At the PBEsol+D3(BJ) level, germanium tetrafluoride [C2/c] shows a calculated smallest direct gap of 5.666 eV.
At the r2SCAN+D3(BJ) level, C10H12N2 [Cc] (at 1 GPa) shows a volume of 8.1 Å³/atom. As measured, C10H12N2 (Cc) at ambient pressure has a volume of 8.86 Å³/atom (100 K, diffraction).
According to DFT (LDA), PbTaNO2 [P4/mmm] has an elastic constant C33 of 422.8 GPa, an elastic constant C44 of 97.98 GPa, a Poisson's ratio (Hill average) of 0.279, a longitudinal speed of sound in a polycrystal of 5.865 km/s, a transverse speed of sound in a polycrystal of 3.248 km/s and an elastic Debye temperature of 459.8 K.
At the EAM (force field) level, L12 Pt3Ag [Pm-3m] shows a volume of 15.1 Å³/atom. In the lab, it shows a volume of 14.83 Å³/atom (diffraction).
According to v2-sregTM, Nb3CrC2N2 [P3m1] (non-spin-polarized) has a density of states within about 0.4 eV of the Fermi level of 0.566 states/eV per atom.
At the DFT-HSE06 level, Y2P [P4/nmm] (remark: without LO-TO splitting) shows a highest zone-center phonon of 263 cm-1.
According to DFT-r2SCAN, WCo [Pmma] has a density of states within about 0.4 eV of the Fermi level of 0.838 states/eV per atom.
According to DFT-HSE06, WV4C5 [P3m1] has a calculated band gap of 0.00 eV.
According to SG4, cesium uranate [Cmmm] (+1% axial strain in the [100] direction) has an energy relative to the unstrained cell of 0.104 meV/atom and a uniaxial stress, positive in tension of 0.203 GPa.
According to PET-MAD-S 1.6 (machine-learned potential), V2SiAs2S2 [P-6m2] has a bulk modulus of 95 GPa.
At the rev-vdW-DF2 level, NbAl2 [P6422] (fixed WAl2 cell) shows a density of states within about 0.2 eV of the Fermi level of 0.798 states/eV per atom.
At the MACE-MPA-0 (machine-learned potential) level, WCu3 [I4/mmm] shows a volume of 12.9 Å³/atom.